{"compound": "trigonal In4P2BiSb", "space_group": "P3m1, trigonal", "method": "DFT (LDA)", "volume [Å³/atom]": 29.8}
{"compound": "tetragonal CaCs2Cl4", "space_group": "I4/mmm, tetragonal", "method": "PBE0", "volume [Å³/atom]": 36.4}
{"compound": "rhombohedral Zr2Mg3", "space_group": "R-3m, rhombohedral", "system": "(0001)-plane biaxial strain: +1%", "method": "OFR2", "volume [Å³/atom]": 23.0}
{"compound": "monoclinic Sr2ZnAsBi", "space_group": "P21/m, monoclinic", "method": "PET-OMAD-S+D3(BJ) (machine-learned potential)", "volume [Å³/atom]": 29.1}
{"compound": "Cr2AlB", "space_group": "P63/mmc", "system": "-1.6% uniaxial strain along [11-20]", "method": "DFT (r2SCAN)", "volume [Å³/atom]": 11.2}
{"compound": "trigonal In3Pd2", "space_group": "P-3m1, trigonal", "system": "-1.2% axial strain in the [0001] direction", "method": "hybrid DFT (HSE06)", "volume [Å³/atom]": 19.9}
{"compound": "D022 NbPd3", "space_group": "I4/mmm", "system": "-1.5% biaxial strain in the (110) plane", "method": "PET-OMat-S (machine-learned potential)", "volume [Å³/atom]": 15.4, "experiment": "unstrained NbPd3 (I4/mmm): volume = 15.01 Å³/atom (diffraction)"}
{"compound": "tetragonal HfBa2Se4", "space_group": "I4/mmm, tetragonal", "system": "(001)-plane biaxial strain: +1.5%", "method": "mBEEF", "volume [Å³/atom]": 32.0}
{"compound": "cubic TaLiF6", "space_group": "Fm-3m, cubic", "method": "hybrid DFT (HSE06)", "volume [Å³/atom]": 15.3}
{"compound": "triclinic Pt2PdTeS4Se", "space_group": "P1, triclinic", "method": "optB88-vdW", "volume [Å³/atom]": 20.5}
{"compound": "tetragonal SnBaLi2O4", "space_group": "I-42m, tetragonal", "method": "DFT (r2SCAN)", "volume [Å³/atom]": 14.0}
{"compound": "half-Heusler PdScSb", "space_group": "F-43m, cubic", "system": "(001)-plane biaxial strain: +1.5%", "method": "DFT (PBEsol)", "volume [Å³/atom]": 21.1}
{"compound": "orthorhombic ScGdO3", "system": "+2% axial strain in the [100] direction", "method": "rigid-ion Morse (force field)", "volume [Å³/atom]": 12.8, "experiment": "unstrained ScGdO3 (Pnma): volume = 12.47 Å³/atom (diffraction)"}
{"compound": "tetragonal Al4Cu4Mo3V", "space_group": "I4mm, tetragonal", "system": "at 16 GPa", "method": "r²SCAN+SOC", "volume [Å³/atom]": 12.8}
{"compound": "CaMg3AsSe2Cl", "space_group": "Immm", "method": "DFT (PBEsol)", "volume [Å³/atom]": 21.8}
{"compound": "Sc2Al3AgSe8", "space_group": "Imm2", "method": "r²SCAN+D3(BJ)-ATM", "volume [Å³/atom]": 23.0}
{"compound": "orthorhombic Sn2SiGe2", "space_group": "Imm2, orthorhombic", "method": "r²SCAN+rVV10", "volume [Å³/atom]": 26.5}
{"compound": "hexagonal Nb3V2N5", "space_group": "P-6m2, hexagonal", "method": "DFT (PBEsol)", "volume [Å³/atom]": 9.8}
{"compound": "tetragonal GaCuCl4", "space_group": "I-4, tetragonal", "method": "DFT (PBEsol)", "volume [Å³/atom]": 25.2, "experiment": "GaCuCl4 (P-42c): volume = 24.90 Å³/atom (288 K, diffraction)"}
{"compound": "rhombohedral ZnMg4Se5", "space_group": "R3m, rhombohedral", "method": "DFT (r2SCAN)", "volume [Å³/atom]": 25.6}
{"compound": "BaPdCuGa", "space_group": "R3m", "method": "PET-MAD-S 1.6 (machine-learned potential)", "volume [Å³/atom]": 23.3}
{"compound": "WTiSiGe3", "space_group": "Amm2", "method": "LAK", "volume [Å³/atom]": 15.2}
{"compound": "hexagonal Rh6AlSi4", "space_group": "P-6m2, hexagonal", "method": "DFT (r2SCAN)", "volume [Å³/atom]": 13.9}
{"compound": "TiNi4Ga", "space_group": "C2/m", "method": "hybrid DFT (HSE06)", "volume [Å³/atom]": 11.7}